Computed values

At the hybrid DFT (HSE06) level, Pb2HgSnSe4 (lead mercury tin selenide) (R-3m, #166) shows a calculated density of 7.989 g/cm^3, an average distance from each atom to its closest neighbor of 2.983 Å, a unit-cell parameter a of 4.273 Å, a c-axis lattice parameter of 41.39 Å and a Hg-site bond length averaged over the 6 nearest neighbours of 2.907 Å.

At the r2SCAN+D3(BJ) level, GaBNAs (P-6m2) shows a mean atomic volume of 16.1 Å³ per atom.

According to hybrid DFT (HSE06), Ga2Hf3InIr3Mg3 (Imm2, #44) has a maximum zone-centre phonon frequency ω_max of the modelled cell of 331.9 1/cm and a ΔE_mix vs. F-43m MgHfIrIn and F-43m MgHfIrGa of 4.101 meV atom⁻¹.

At the SevenNet-l3i5 (machine-learned potential) level, the Fe-Co-Mn compound Fe3CoMn2 (P4/mmm, #123) shows a lowest Γ-point phonon frequency excluding acoustic modes (imaginary reported as negative) of 74.29 1/cm.

At the sX-LDA level, tetragonal MoO4Sr (under biaxial strain of -0.75% in the (001) plane) shows a theoretical smallest direct gap of 5.060 eV.

At the hybrid DFT (HSE06) level, AlIn3PSb3 (R3m, #160) (cell parameters taken from Ga3AlPSb3) (remark: doubtful) shows a theoretical electronic band gap of 0.25 eV.

According to PET-OMAD-S (machine-learned potential), B2NP (I-42d, #122) (under uniaxial strain of +2% in the [100] direction) has a direction-averaged lattice contribution to the thermal conductivity at 300 K of 180.9 W m-1 K-1, a phonon thermal conductivity κ_ph in the plane normal to c at 300 K of 192.5 W m-1 K-1, a κ_L,c(300 K) of 157.8 W m-1 K-1 and a mean phonon thermal conductivity κ_ph at 300 K, excluding phonon-isotope scattering of 193.7 W m-1 K-1.

According to r2SCAN+D3(BJ), Ba2Bi2O2Te3 (C2/m, #12) (remark: doubtful: it includes the strain energy of another functional's geometry) has a formation energy of -1.58 eV per atom.

According to MS-B86bl, the Pt-Ni compound PtNi5 (P-6m2, #187) (under biaxial strain of +0.75% in the (0001) plane) (remark: doubtful: the cell isn't fully relaxed) has a net magnetic moment μ of 0.72 μB/atom.

At the SevenNet-0 (machine-learned potential) level, the Ta-Pd compound Ta3Pd2 (I4/mmm, #139) (under biaxial strain of +1% in the (001) plane) (remark: without LO-TO splitting) shows a highest-frequency Γ mode without LO–TO splitting of 177 1/cm.

According to r2SCANh, GaAlN2 (gallium aluminum nitride) (P-4m2, #115) has a theoretical smallest direct gap of 3.976 eV.

At the DFT (PBEsol) level, Br2CaCdO2Pb (Cm, #8) shows an electron effective mass of 0.65 m_0.

At the PET-OMat-S (machine-learned potential) level, Sr2Mg2Au2SiGe3 (C2) shows a mean atomic volume of 21.9 Å³ per atom.

According to rVV10, β-InSe (under uniaxial strain of +2% in the [1-100] direction) has a theoretical electronic band gap of 0.00 eV. In experiments on unstrained InSe (P63/mmc), the band gap is 1.28 eV.

At the DFT (PBEsol) level, LiBaP (lithium barium phosphide) (Cmcm, #63) shows a G_VRH of 31.06 GPa, a Hill-averaged Young's modulus of 75.11 GPa, a Poisson's ratio (Voigt–Reuss–Hill average) of 0.209, a v_L (polycrystal) of 4.635 km s⁻¹, a transverse acoustic velocity v_T in polycrystalline form of 2.811 km s⁻¹ and a Debye temperature from elastic constants of 317.6 K.

At the PET-OMat-S (machine-learned potential) level, Ag4TeS7 (P1) (+3.6% biaxial strain in the (001) plane) shows a mean atomic volume of 25.2 Å³ per atom.

At the PET-OMAD-S (machine-learned potential) level, MgHg3S2Te2 (Pm) shows a formation energy of -0.34 eV per atom.

According to hybrid DFT (HSE06), the Ta-Nb-Ni compound TaNbNi (Ima2, #46) has a mean atomic volume of 15.4 Å³ per atom.

According to DFT (LDA), MgCdZn2O4 (magnesium cadmium zinc oxide) (Pmm2, #25) (remark: doubtful: it includes the strain energy of another functional's geometry) has a formation energy of -1.85 eV per atom.

At the DFT (LDA) level, the Rh-Au compound Rh3Au (Pm-3m, #221) shows a mean atomic volume of 14.1 Å³ per atom.

According to SevenNet-l3i5 (machine-learned potential), the Hf-Pb compound HfPb2 (P4/nmm, #129) (remark: without LO-TO splitting) has a highest-frequency Γ mode without LO–TO splitting of 112 1/cm.

At the DFT (PBEsol) level, CsKHgO2 (cesium potassium mercury oxide) (I4mm, #107) shows a formation energy of -1.09 eV per atom.

According to M11, SnHfO3 (tin hafnium oxide) (R3m, #160) has a theoretical electronic band gap of 9.00 eV.

According to DFT (r2SCAN), CdSTe2Zn2 (I-4m2, #119) (under uniaxial strain of -3% in the [001] direction) (remark: without LO-TO splitting) has a highest-frequency Γ mode without LO–TO splitting of 253 1/cm.

At the r2SCAN+D4 level, Cd2MgZn3S2Se4 (P1) shows a mean atomic volume of 23.8 Å³ per atom.

According to hybrid DFT (HSE06), BaCu4Sb2 (barium copper antimonide) (Cmmm, #65) (remark: without LO-TO splitting) has a highest-frequency Γ mode without LO–TO splitting of 214 1/cm.

According to GW (G0W0@HSE06), Li3AsSe3S (Cm) (on the lattice of Li3SbSe3S) has a theoretical electronic band gap of 3.46 eV.

At the DFT (r2SCAN) level, AsISe2Sr4 (P2/m, #10) shows an electron effective mass of 0.39 m_0.

According to MS1, CSi7 (P-4m2, #115) (under biaxial strain of -0.5% in the (001) plane) has a strain energy per atom of 0.613 meV atom⁻¹ and a ⟨σ_∥⟩ (tension positive) of -1.095 GPa.

At the r2SCAN+D3(BJ) level, B3 BeS (ε = +2% along [110], all other strain components zero) shows a strain energy per atom of 3.326 meV atom⁻¹ and a uniaxial tensile stress (negative in compression) of 3.902 GPa.

At the DFT (LDA) level, Li2TiF6 (lithium titanium fluoride) (Fm-3m, #225) shows a theoretical smallest direct gap of 4.977 eV.

According to hybrid DFT (HSE06), the La-Zn compound LaZn2 (P6/mmm, #191) has a N(E) within ~0.4 eV of E_F of 0.743 states/eV per atom and a maximum zone-centre phonon frequency ω_max of the modelled cell of 167.4 1/cm.